DFT results

formula	symmetry	case	method	remark	result	experimental value
wurtzite zinc(II) selenide	-	-	r2SCAN	-	magnetic moment 0.00 μB per atom	-
double perovskite barium nickel tungstate	-	-	HSE06	-	theoretical least direct gap 4.62 eV	band gap 3.2 eV (powder, UV-visible diffuse reflectance)
BaHg	Pm-3m, cubic	-	anisotropic Eliashberg theory in r²SCAN	-	superconducting temperature by anisotropic Eliashberg theory in r2SCAN 0.4 K	superconducting temperature 2.32 K (CsCl type)
Pb2ZrTiO6	P4mm	-	r2SCAN	-	bulk modulus 108 GPa	PbZr0.5Ti0.5O3 (alloy): bulk modulus 76 GPa (ceramic, sample possibly porous)
pyrochlore lutetium titanate	Fd-3m, cubic	-	r2SCAN	-	electronic permittivity by r2SCAN 5.47	-
TiZn2Al	P4/mmm, tetragonal	-	r²SCAN, intrinsic part, bands filled at 300 K	-	spin Hall conductivity in r2SCAN -5 ħ/e S/cm	-
Sc4GeS2	R-3m, rhombohedral	-	r²SCAN+rVV10, for the best-conducting or the mean polarisation	above a zero of ε1 at 0.74 eV that is too damped to count	energy of the lowest plasmon for the best-conducting or the mean polarisation 17.15 eV	-
HgBeTe2	I-42d, tetragonal	bands: hse06, direction: fastest, kelvin: 300, field: 100, length: 50	ensemble Monte Carlo (on r²SCAN's valleys corrected by HSE06)	-	electron mobility along the field by Monte Carlo 640 cm²/(V s)	-
BiScS3	Pnma, orthorhombic	-	r²SCAN+rVV10	-	volume 23.2 Å³ per atom	-
SrZn2Sn2	P2_1/m, monoclinic	-	r2SCAN	-	volume 24.3 Å³ per atom	-
ordered Hf0.5Zr2.5Zn2	P4/mmm, tetragonal	-	r2SCAN	-	magnetic moment 0.00 μB per atom	-
calcium metaplumbate	Pnma, orthorhombic	-	G0W0 with spin-orbit coupling	-	theoretical band gap 1.92 eV	-
Tb3CuGa3	C2/m, monoclinic	-	r2SCAN	-	bulk modulus 77 GPa	-
Ta6Fe7	R-3m, rhombohedral	-	r2SCAN	-	bulk modulus 194 GPa	-
stannite-type copper magnesium tin selenide	-	-	HSE06	-	theoretical least direct gap 0.96 eV	-
ZnGa3ON3(010) surface	Pmn2_1, orthorhombic	-	r2SCAN	-	surface energy 1.56 J/m²	-
Cs2LiMnO4	Cmc2_1, orthorhombic	-	Boltzmann equation in r²SCAN+U	-	share of the lattice thermal conductivity that is tunnelling between modes at 300 K by the Boltzmann equation in r2SCAN+U 16.51 %; mean width of the phonons, as a share of their frequency, in r2SCAN+U at 300 K 4.3 %	-
ordered ScIn0.5Al0.5(211) surface	Fm-3m, cubic	-	r2SCAN	-	surface energy 1.27 J/m²	-
ordered CuGa0.5Al0.5Te2	I-4, tetragonal	-	a model fitted to full electron-phonon transport (PBEsol, on bands fitted to HSE06's, with spin-orbit coupling)	not converged	best power factor with electrons, as a mean over directions, by a model fitted to full matrix elements 22 μW/(cm K²)	-
BaRuGe	P4/nmm, tetragonal	-	r2SCAN	-	magnetic moment 0.00 μB per atom	-
Tl6Te3S	C2/m	(001) surface	r²SCAN+rVV10	-	surface energy 0.24 J/m²	-
CeV2O5	Cmcm	-	r2SCAN	-	density 5.97 g/cm³; energy above competing phases 45 meV/atom; cohesive energy 6.46 eV/atom	-
Tl4Si5O12	C2/c	-	r2SCAN	-	volume 16.9 Å³ per atom	volume 16.57 Å³/atom (293 K, diffraction)
YMn6Sn4Ge2	P6/mmm	(10-10) surface	r2SCAN	-	surface energy 1.01 J/m²	-